Simulation summary

4H-SnS2 (space group P63mc) by r2SCAN+D3(BJ) (remark: without LO-TO splitting) => highest optical phonon frequency at Γ 364 cm-1; vs measured: SnS2 (P-3m1): highest zone-centre phonon 339 cm⁻¹ (single crystal, room-temperature far-infrared reflectivity)
ZnCo2Nb (space group Fm-3m), ε_biax = +2.4% in the (001) plane, all other strains zero by PET-OMat-S (machine-learned potential) (remark: without LO-TO splitting) => highest optical phonon frequency at Γ 200 cm-1
WMoPt4 (space group P4/mmm), +1.6% uniaxial strain along [001] by HSE06 (remark: without LO-TO splitting) => highest optical phonon frequency at Γ 240 cm-1
Al3Mo4Ti (space group I4/mmm), lattice parameters set to TiCu4Al3 values by PBEsol (remark: without LO-TO splitting) => highest optical phonon frequency at Γ 435 cm-1
Mg2CdS2Se (space group R3m), external pressure of 4 GPa by HSE06 (remark: without LO-TO splitting) => highest optical phonon frequency at Γ 371 cm-1
MoSrF6 (space group P312), (11-20) plane strained biaxially by -0.8% by HSE06 (remark: without LO-TO splitting) => highest optical phonon frequency at Γ 624 cm-1
PdNiIn2 (space group Fm-3m) by BEEF-vdW (remark: without LO-TO splitting) => highest optical phonon frequency at Γ 144 cm-1
NbCrSr2O6 (space group C2/m) by PET-OMat-S+D3(BJ) (machine-learned potential) (remark: not the ground state; without LO-TO splitting) => highest optical phonon frequency at Γ 814 cm-1
In3KBr4 (space group Cmmm) by PBEsol (remark: without LO-TO splitting) => highest optical phonon frequency at Γ 120 cm-1
Ga2S2Se (space group Cc), (001) plane strained biaxially by -3% by Hartree-Fock (remark: without LO-TO splitting) => highest optical phonon frequency at Γ 435 cm-1
PbO (space group P213) by PBEsol (remark: without LO-TO splitting) => highest optical phonon frequency at Γ 388 cm-1
Mg4Zn2S4TeSe (space group Cm) by PET-OMat-S (machine-learned potential) (remark: without LO-TO splitting) => highest optical phonon frequency at Γ 339 cm-1
BeZn4SSe4 (space group R3m) by MACE-MPA-0 (machine-learned potential) (remark: without LO-TO splitting) => highest optical phonon frequency at Γ 518 cm-1
B2 CoSi, under uniaxial strain of +1% in the [001] direction, other dimensions fixed by HSE12s (remark: without LO-TO splitting) => highest optical phonon frequency at Γ 268 cm-1; vs measured: unstrained CoSi (B20 cubic, P213): highest zone-centre phonon 423.4 cm⁻¹ (single crystal, 40 K, inelastic neutron scattering)
NaGeAs (space group R3m) by N12 (remark: without LO-TO splitting) => highest optical phonon frequency at Γ 270 cm-1
TiHf3C2N2 (space group P4/mmm) by PET-OMat-S (machine-learned potential) (remark: without LO-TO splitting) => highest optical phonon frequency at Γ 678 cm-1
K2TaSCl5 (space group I4mm), on the lattice of Rb2TaSCl5 by PBEsol (remark: without LO-TO splitting) => highest optical phonon frequency at Γ 462 cm-1
AlGaSb2 (space group P21/m) by PET-MAD-S 1.6+D3(BJ) (machine-learned potential) (remark: without LO-TO splitting) => highest optical phonon frequency at Γ 349 cm-1
InAlGa2TeSe3 (space group Cm), +0.8% biaxial strain in the (100) plane by rVV10 (remark: without LO-TO splitting) => highest optical phonon frequency at Γ 347 cm-1
AuAsTe4 (space group C2/m), +0.75% uniaxial strain along [100] by PBEsol (remark: without LO-TO splitting) => highest optical phonon frequency at Γ 157 cm-1
LiIrS2 (space group R-3m) by HSE06 (remark: without LO-TO splitting) => highest optical phonon frequency at Γ 346 cm-1
ZnNiNa2O4 (space group P2/m), -1.2% [100] uniaxial strain by PET-MAD-S 1.6 (machine-learned potential) (remark: without LO-TO splitting) => highest optical phonon frequency at Γ 568 cm-1
ZrMo2O8 (space group C2/c), -2.4% uniaxial strain along [010], other dimensions held by r2SCAN (remark: without LO-TO splitting) => highest optical phonon frequency at Γ 1025 cm-1
NbYN2 (space group P63/mmc) by PET-OMat-S (machine-learned potential) (remark: without LO-TO splitting) => highest optical phonon frequency at Γ 616 cm-1